DFT results

r2SCAN+SOC run on Ti₂Te [I4/mmm], neutral tellurium monovacancy (VTe), 27-atom cell, Ti-rich (remark: doubtful: it includes the strain energy of another functional's geometry) finished: formation energy = 2.36 eV
DFT-r2SCAN run on Li₂CoGeS₄ [Pc] finished: theoretical largest energy gap near the Fermi level = 1.399 eV, theoretical energy of the lowest unoccupied state relative to the highest occupied state = 1.399 eV
rev-vdW-DF2 run on Ta₂Pd(100) slab [Fmmm], 12.7 Å film finished: work function φ = 4.27 eV
AM05 run on Sr₂MnPt₃Si₄ [P4̄m2], silicon-site gallium (GaSi) (site 3 of 3), 25% Ga finished: DOS near E_F (about ±0.4 eV) = 0.544 states/eV per atom, spin polarization near the Fermi level = -9.50 %, net μ_spin per cell = 2.653 μB, largest on-site spin moment = 3.042 μB
DFT-HSE06 run on AuAsTe, film, in (010) orientation,, about 8 Å thick (on the ordered crystal's own axes), with Bi for the outermost As finished: DOS near E_F (about ±0.2 eV) = 0.307 states/eV per atom
DFT-r2SCAN run on Cu₃TeS₃F [R3m] finished: unit-cell parameter a = 7.176 Å, unit-cell parameter c = 9.947 Å
DFT-r2SCAN run on YScSb₂(101̄0) slab [P3̄m1], 14.5 Å film finished: specific surface energy = 0.89 J m-2
DFT-HSE06 run on CdGaSbSe(112̄0) slab [R3m], 19.4 Å film finished: IP = 5.28 eV
optPBE-vdW run on Y₂O [Fddd] finished: DOS near E_F (about ±0.4 eV) = 0.670 states/eV per atom
r2SCAN+rVV10 run on NbMo(311) slab [Fd3̄m], 7.7 Å film finished: work function φ = 3.97 eV
DFT-PBEsol run on YSc₄InN₆ [P3m1], neutral nitrogen monovacancy (VN) (site 1 of 6), 36-atom cell finished: theoretical largest energy gap near the Fermi level = 0.612 eV, theoretical energy of the lowest unoccupied state relative to the highest occupied state = 0.000 eV
DFT-PBEsol run on ordered Cs₀.₅Rb₀.₅CdSb₀.₇₅As₀.₂₅ [I4mm] finished: longitudinal acoustic velocity (polycrystalline average) = 2.537 km s⁻¹, polycrystalline shear wave velocity = 1.437 km s⁻¹, elastic Debye temperature θ_D = 147.9 K
DFT (LDA) run on Y2RhGa6 [P-3], neutral N interstitial, 27-atom cell, from the pure elements (remark: doubtful: it includes the strain energy of another functional's geometry) finished: formation energy = -0.30 eV
v2-sregTM run on ZrTiTe4 [P2/m], Bi substituting for Te (next to 1 Ti and 2 Zr), 1 in 16 finished: DOS near E_F (about ±0.4 eV) = 0.455 states/eV per atom
DFT-PBEsol run on CaScSe₂ [R3̄m] finished: wavenumber of the lowest-lying optical phonon at the Brillouin zone centre (negative if imaginary) = 149.5 cm^-1
DFT-r2SCAN run on Zr3TiWSi3 [P-6c2], neutral Si interstitial, 32-atom cell finished: DOS near E_F (about ±0.4 eV) = 0.477 states/eV per atom
DFT-r2SCAN run on LaZr2Ga2 [I4/mmm], neutral Ga-on-Zr antisite, 25-atom cell, from the pure elements finished: formation energy = -0.59 eV
EV93 run on ZnSnSbBi [R3m], (11-20) surface, 9.1 Å film finished: work function φ = 3.90 eV
WC run on coesite (silica), silicon-site lithium (LiSi) (site 1 of 2), 1 in 8 finished: net μ_spin per cell = 3 μB, largest on-site spin moment = 0.621 μB
r2SCAN+rVV10 run on Mn3Al9Si [P63/mmc], V substituting for Mn, 1 in 6 (remark: doubtful: the moment doesn't fit the electron count, so bands are partly filled on this k-mesh) finished: net μ_spin per cell = 8.451 μB, largest on-site spin moment = 2.029 μB
r2SCAN+SOC run on FeAl [Pm-3m] finished: DOS near E_F (about ±0.4 eV) = 1.029 states/eV per atom, largest on-site spin moment = 0.868 μB, largest orbital moment magnitude on any atom = 0.047 μB [experiment: ordered moment = 0 μB (for Fe)]
r2SCAN+rVV10 run on AlN [F-43m], Mo substituting for Al, 1 in 16 finished: substitution energy = 5.74 eV
r2SCAN+SOC run on YPdZn [P31m], zinc-site gold (AuZn), 1 in 9 finished: substitution energy = -0.56 eV
DFT (LDA) run on LaY₂Sc₃O₉ [Cm] (remark: doubtful) finished: directional harmonic mean hole mass ⟨1/m_h*⟩⁻¹ = 4.842 m₀